DFT results

Boltzmann equation in PET-MAD, on a structure that the potential relaxed and DFT didn't gives Na2Pd2O3 in Imm2 (temperature: 300) a share of the lattice thermal conductivity that is tunnelling between modes at 300 K by the Boltzmann equation in a learned potential of 2 %, a share of the heat-carrying phonons' scattering that is by four-phonon collisions at 300 K by the Boltzmann equation in a learned potential of 9 % and a free path beyond which half of the heat is carried at 300 K by the Boltzmann equation in a learned potential of 21.7 nm.

Boltzmann equation in PET-OMAD, on a structure that the potential relaxed and DFT didn't predicts that KGaSe2 in C2/c (temperature: 300) has a share of the lattice thermal conductivity that is tunnelling between modes at 300 K by the Boltzmann equation in a learned potential of 15 %, a share of the heat-carrying phonons' scattering that is by four-phonon collisions at 300 K by the Boltzmann equation in a learned potential of 18 % and a free path beyond which half of the heat is carried at 300 K by the Boltzmann equation in a learned potential of 4.5 nm.

Boltzmann equation in PET-MAD, on a structure that the potential relaxed and DFT didn't predicts that NaBi2InO6 in R3 (temperature: 300) has a share of the lattice thermal conductivity that is tunnelling between modes at 300 K by the Boltzmann equation in a learned potential of 11 %, a share of the heat-carrying phonons' scattering that is by four-phonon collisions at 300 K by the Boltzmann equation in a learned potential of 5 % and a free path beyond which half of the heat is carried at 300 K by the Boltzmann equation in a learned potential of 35.1 nm.

Boltzmann equation in PET-MAD, on a structure that the potential relaxed and DFT didn't predicts that Li2CaSiS4 in I-42m (temperature: 300) has a share of the lattice thermal conductivity that is tunnelling between modes at 300 K by the Boltzmann equation in a learned potential of 10 %, a share of the heat-carrying phonons' scattering that is by four-phonon collisions at 300 K by the Boltzmann equation in a learned potential of 16 % and a free path beyond which half of the heat is carried at 300 K by the Boltzmann equation in a learned potential of 10.9 nm.

Boltzmann equation in PET-OMat, on a structure that the potential relaxed and DFT didn't gives TbAgTe2 in P212121 (temperature: 300) a share of the lattice thermal conductivity that is tunnelling between modes at 300 K by the Boltzmann equation in a learned potential of 26 %, a share of the heat-carrying phonons' scattering that is by four-phonon collisions at 300 K by the Boltzmann equation in a learned potential of 11 % and a free path beyond which half of the heat is carried at 300 K by the Boltzmann equation in a learned potential of 22.3 nm.

Boltzmann equation in PET-MAD, on a structure that the potential relaxed and DFT didn't predicts that CsAgO in I4/mmm (temperature: 300) has a share of the lattice thermal conductivity that is tunnelling between modes at 300 K by the Boltzmann equation in a learned potential of 13 %, a share of the heat-carrying phonons' scattering that is by four-phonon collisions at 300 K by the Boltzmann equation in a learned potential of 14 % and a free path beyond which half of the heat is carried at 300 K by the Boltzmann equation in a learned potential of 11.7 nm.

Boltzmann equation in PET-MAD, on a structure that the potential relaxed and DFT didn't gives Na2HgHfO4 in P2/c (temperature: 300) a share of the lattice thermal conductivity that is tunnelling between modes at 300 K by the Boltzmann equation in a learned potential of 28 %, a share of the heat-carrying phonons' scattering that is by four-phonon collisions at 300 K by the Boltzmann equation in a learned potential of 13 % and a free path beyond which half of the heat is carried at 300 K by the Boltzmann equation in a learned potential of 6.0 nm.

Boltzmann equation in PET-MAD, on a structure that the potential relaxed and DFT didn't gives SrZrN2 in R-3m (temperature: 300) a share of the lattice thermal conductivity that is tunnelling between modes at 300 K by the Boltzmann equation in a learned potential of 5 %, a share of the heat-carrying phonons' scattering that is by four-phonon collisions at 300 K by the Boltzmann equation in a learned potential of 16 % and a free path beyond which half of the heat is carried at 300 K by the Boltzmann equation in a learned potential of 11.8 nm.

Boltzmann equation in PET-MAD, on a structure that the potential relaxed and DFT didn't gives RbBiSe2 in R-3m (temperature: 300) a share of the lattice thermal conductivity that is tunnelling between modes at 300 K by the Boltzmann equation in a learned potential of 13 %, a share of the heat-carrying phonons' scattering that is by four-phonon collisions at 300 K by the Boltzmann equation in a learned potential of 14 % and a free path beyond which half of the heat is carried at 300 K by the Boltzmann equation in a learned potential of 6.2 nm.

Boltzmann equation in PET-OMat, on a structure that the potential relaxed and DFT didn't predicts that Rb2BaCeO4 in C2/m (temperature: 300) has a share of the lattice thermal conductivity that is tunnelling between modes at 300 K by the Boltzmann equation in a learned potential of 12 %, a share of the heat-carrying phonons' scattering that is by four-phonon collisions at 300 K by the Boltzmann equation in a learned potential of 10 % and a free path beyond which half of the heat is carried at 300 K by the Boltzmann equation in a learned potential of 11.7 nm.

Boltzmann equation in PET-MAD, on a structure that the potential relaxed and DFT didn't predicts that PtGa2HfSe6 in P3m1 (temperature: 300) has a share of the lattice thermal conductivity that is tunnelling between modes at 300 K by the Boltzmann equation in a learned potential of 1 %, a share of the heat-carrying phonons' scattering that is by four-phonon collisions at 300 K by the Boltzmann equation in a learned potential of 6 % and a free path beyond which half of the heat is carried at 300 K by the Boltzmann equation in a learned potential of 67.1 nm.

Boltzmann equation in PET-MAD, on a structure that the potential relaxed and DFT didn't predicts that AlTaO4 in I4_1md (temperature: 300) has a share of the lattice thermal conductivity that is tunnelling between modes at 300 K by the Boltzmann equation in a learned potential of 5 %, a share of the heat-carrying phonons' scattering that is by four-phonon collisions at 300 K by the Boltzmann equation in a learned potential of 5 %, a free path beyond which half of the heat is carried at 300 K by the Boltzmann equation in a learned potential of 25.9 nm, a lattice thermal conductivity along a at 300 K by the Boltzmann equation in a learned potential of 9.08 W/(m K), a lattice thermal conductivity along b at 300 K by the Boltzmann equation in a learned potential of 9.08 W/(m K) and a lattice thermal conductivity along c at 300 K by the Boltzmann equation in a learned potential of 13.25 W/(m K). As measured, AlTaO4 (C2/m) has a thermal conductivity of 3.9 W/(m K) (polycrystal, 94.5% dense, 298 K, laser flash with DSC heat capacity).

Boltzmann equation in PET-MAD, on a structure that the potential relaxed and DFT didn't gives Zr3N2I4 in P3m1 (temperature: 300) a share of the lattice thermal conductivity that is tunnelling between modes at 300 K by the Boltzmann equation in a learned potential of 1 %, a share of the heat-carrying phonons' scattering that is by four-phonon collisions at 300 K by the Boltzmann equation in a learned potential of 4 % and a free path beyond which half of the heat is carried at 300 K by the Boltzmann equation in a learned potential of 51.8 nm.

Boltzmann equation in PET-MAD, on a structure that the potential relaxed and DFT didn't gives Li3LuAs2 in P-3m1 (temperature: 300) a share of the lattice thermal conductivity that is tunnelling between modes at 300 K by the Boltzmann equation in a learned potential of 4 %, a share of the heat-carrying phonons' scattering that is by four-phonon collisions at 300 K by the Boltzmann equation in a learned potential of 11 % and a free path beyond which half of the heat is carried at 300 K by the Boltzmann equation in a learned potential of 57.8 nm.

Boltzmann equation in PET-OMat, on a structure that the potential relaxed and DFT didn't predicts that La2Y2OsBr4 in C2/c (temperature: 300) has a share of the lattice thermal conductivity that is tunnelling between modes at 300 K by the Boltzmann equation in a learned potential of 31 %, a share of the heat-carrying phonons' scattering that is by four-phonon collisions at 300 K by the Boltzmann equation in a learned potential of 14 % and a free path beyond which half of the heat is carried at 300 K by the Boltzmann equation in a learned potential of 5.9 nm.

Boltzmann equation in PET-MAD, on a structure that the potential relaxed and DFT didn't gives AgCu3TiS4 in P-43m (temperature: 300) a share of the lattice thermal conductivity that is tunnelling between modes at 300 K by the Boltzmann equation in a learned potential of 16 %, a share of the heat-carrying phonons' scattering that is by four-phonon collisions at 300 K by the Boltzmann equation in a learned potential of 26 %, a free path beyond which half of the heat is carried at 300 K by the Boltzmann equation in a learned potential of 9.5 nm, a lattice thermal conductivity along a at 300 K by the Boltzmann equation in a learned potential of 0.89 W/(m K), a lattice thermal conductivity along b at 300 K by the Boltzmann equation in a learned potential of 0.89 W/(m K) and a lattice thermal conductivity along c at 300 K by the Boltzmann equation in a learned potential of 0.89 W/(m K).

Boltzmann equation in PET-MAD, on a structure that the potential relaxed and DFT didn't predicts that ThNF in F-43m (temperature: 300) has a share of the lattice thermal conductivity that is tunnelling between modes at 300 K by the Boltzmann equation in a learned potential of 4 %, a share of the heat-carrying phonons' scattering that is by four-phonon collisions at 300 K by the Boltzmann equation in a learned potential of 9 % and a free path beyond which half of the heat is carried at 300 K by the Boltzmann equation in a learned potential of 33.5 nm.

Boltzmann equation in PET-MAD, on a structure that the potential relaxed and DFT didn't predicts that TaRuSb in F-43m (temperature: 300) has a share of the lattice thermal conductivity that is tunnelling between modes at 300 K by the Boltzmann equation in a learned potential of 1 %, a share of the heat-carrying phonons' scattering that is by four-phonon collisions at 300 K by the Boltzmann equation in a learned potential of 3 % and a free path beyond which half of the heat is carried at 300 K by the Boltzmann equation in a learned potential of 36.6 nm.

Boltzmann equation in PET-MAD, on a structure that the potential relaxed and DFT didn't predicts that AlRhB2O6 in R-3 (temperature: 300) has a share of the lattice thermal conductivity that is tunnelling between modes at 300 K by the Boltzmann equation in a learned potential of 1 %, a share of the heat-carrying phonons' scattering that is by four-phonon collisions at 300 K by the Boltzmann equation in a learned potential of 2 %, a free path beyond which half of the heat is carried at 300 K by the Boltzmann equation in a learned potential of 94.7 nm, a lattice thermal conductivity along a at 300 K by the Boltzmann equation in a learned potential of 44.17 W/(m K), a lattice thermal conductivity along b at 300 K by the Boltzmann equation in a learned potential of 44.17 W/(m K) and a lattice thermal conductivity along c at 300 K by the Boltzmann equation in a learned potential of 31.81 W/(m K).

Boltzmann equation in PET-MAD, on a structure that the potential relaxed and DFT didn't gives KBiO2 in C2/c (temperature: 300) a share of the lattice thermal conductivity that is tunnelling between modes at 300 K by the Boltzmann equation in a learned potential of 10 %, a share of the heat-carrying phonons' scattering that is by four-phonon collisions at 300 K by the Boltzmann equation in a learned potential of 10 % and a free path beyond which half of the heat is carried at 300 K by the Boltzmann equation in a learned potential of 21.9 nm.

Boltzmann equation in PET-MAD, on a structure that the potential relaxed and DFT didn't gives Rb3BiS4 in R3c (temperature: 300) a share of the lattice thermal conductivity that is tunnelling between modes at 300 K by the Boltzmann equation in a learned potential of 41 %, a share of the heat-carrying phonons' scattering that is by four-phonon collisions at 300 K by the Boltzmann equation in a learned potential of 15 % and a free path beyond which half of the heat is carried at 300 K by the Boltzmann equation in a learned potential of 2.2 nm.

Boltzmann equation in PET-MAD, on a structure that the potential relaxed and DFT didn't gives KSiBS4 in I222 (temperature: 300) a share of the lattice thermal conductivity that is tunnelling between modes at 300 K by the Boltzmann equation in a learned potential of 5 %, a share of the heat-carrying phonons' scattering that is by four-phonon collisions at 300 K by the Boltzmann equation in a learned potential of 13 % and a free path beyond which half of the heat is carried at 300 K by the Boltzmann equation in a learned potential of 10.6 nm.

Boltzmann equation in PET-MAD, on a structure that the potential relaxed and DFT didn't predicts that K2SrBeI6 in Cmc2_1 (temperature: 300) has a share of the lattice thermal conductivity that is tunnelling between modes at 300 K by the Boltzmann equation in a learned potential of 36 %, a share of the heat-carrying phonons' scattering that is by four-phonon collisions at 300 K by the Boltzmann equation in a learned potential of 11 % and a free path beyond which half of the heat is carried at 300 K by the Boltzmann equation in a learned potential of 8.4 nm.

Boltzmann equation in PET-MAD, on a structure that the potential relaxed and DFT didn't gives Ba2ZnAs2 in Ibam (temperature: 300) a share of the lattice thermal conductivity that is tunnelling between modes at 300 K by the Boltzmann equation in a learned potential of 11 %, a share of the heat-carrying phonons' scattering that is by four-phonon collisions at 300 K by the Boltzmann equation in a learned potential of 6 % and a free path beyond which half of the heat is carried at 300 K by the Boltzmann equation in a learned potential of 11.4 nm.

Boltzmann equation in PET-MAD, on a structure that the potential relaxed and DFT didn't gives CsCu3TiTe4 in P2_1/m (temperature: 300) a share of the lattice thermal conductivity that is tunnelling between modes at 300 K by the Boltzmann equation in a learned potential of 21 %, a share of the heat-carrying phonons' scattering that is by four-phonon collisions at 300 K by the Boltzmann equation in a learned potential of 16 % and a free path beyond which half of the heat is carried at 300 K by the Boltzmann equation in a learned potential of 11.6 nm.

Boltzmann equation in PET-MAD, on a structure that the potential relaxed and DFT didn't gives Ba3OsON4 in I4cm (temperature: 300) a share of the lattice thermal conductivity that is tunnelling between modes at 300 K by the Boltzmann equation in a learned potential of 25 %, a share of the heat-carrying phonons' scattering that is by four-phonon collisions at 300 K by the Boltzmann equation in a learned potential of 15 % and a free path beyond which half of the heat is carried at 300 K by the Boltzmann equation in a learned potential of 5.3 nm.

Boltzmann equation in PET-OMAD, on a structure that the potential relaxed and DFT didn't predicts that CsBaSb in Pnma (temperature: 300) has a share of the lattice thermal conductivity that is tunnelling between modes at 300 K by the Boltzmann equation in a learned potential of 12 %, a share of the heat-carrying phonons' scattering that is by four-phonon collisions at 300 K by the Boltzmann equation in a learned potential of 18 % and a free path beyond which half of the heat is carried at 300 K by the Boltzmann equation in a learned potential of 8.8 nm.

Boltzmann equation in PET-MAD, on a structure that the potential relaxed and DFT didn't predicts that SrI2 in Pnnm (temperature: 300) has a share of the lattice thermal conductivity that is tunnelling between modes at 300 K by the Boltzmann equation in a learned potential of 16 %, a share of the heat-carrying phonons' scattering that is by four-phonon collisions at 300 K by the Boltzmann equation in a learned potential of 28 % and a free path beyond which half of the heat is carried at 300 K by the Boltzmann equation in a learned potential of 3.2 nm.

Boltzmann equation in PET-MAD, on a structure that the potential relaxed and DFT didn't predicts that RbZn11P3I14 in Cm (temperature: 300) has a share of the lattice thermal conductivity that is tunnelling between modes at 300 K by the Boltzmann equation in a learned potential of 45 %, a share of the heat-carrying phonons' scattering that is by four-phonon collisions at 300 K by the Boltzmann equation in a learned potential of 20 % and a free path beyond which half of the heat is carried at 300 K by the Boltzmann equation in a learned potential of 7.3 nm.

Boltzmann equation in PET-MAD, on a structure that the potential relaxed and DFT didn't predicts that Cu2MgTiS4 in P-42m (temperature: 300) has a share of the lattice thermal conductivity that is tunnelling between modes at 300 K by the Boltzmann equation in a learned potential of 2 %, a share of the heat-carrying phonons' scattering that is by four-phonon collisions at 300 K by the Boltzmann equation in a learned potential of 11 % and a free path beyond which half of the heat is carried at 300 K by the Boltzmann equation in a learned potential of 103.1 nm.

Boltzmann equation in PET-MAD, on a structure that the potential relaxed and DFT didn't predicts that BaAg2P4 in Fddd (temperature: 300) has a share of the lattice thermal conductivity that is tunnelling between modes at 300 K by the Boltzmann equation in a learned potential of 27 %, a share of the heat-carrying phonons' scattering that is by four-phonon collisions at 300 K by the Boltzmann equation in a learned potential of 14 % and a free path beyond which half of the heat is carried at 300 K by the Boltzmann equation in a learned potential of 3.4 nm.

Boltzmann equation in PET-MAD, on a structure that the potential relaxed and DFT didn't gives BaB2Se4 in Cccm (temperature: 300, grain: 50) a share of the lattice thermal conductivity that is tunnelling between modes at 300 K by the Boltzmann equation in a learned potential of 4 %, a share of the heat-carrying phonons' scattering that is by four-phonon collisions at 300 K by the Boltzmann equation in a learned potential of 7 %, a free path beyond which half of the heat is carried at 300 K by the Boltzmann equation in a learned potential of 14.2 nm and a mean lattice thermal conductivity in grains of 50 nm at 300 K by the Boltzmann equation in a learned potential of 2.12 W/(m K).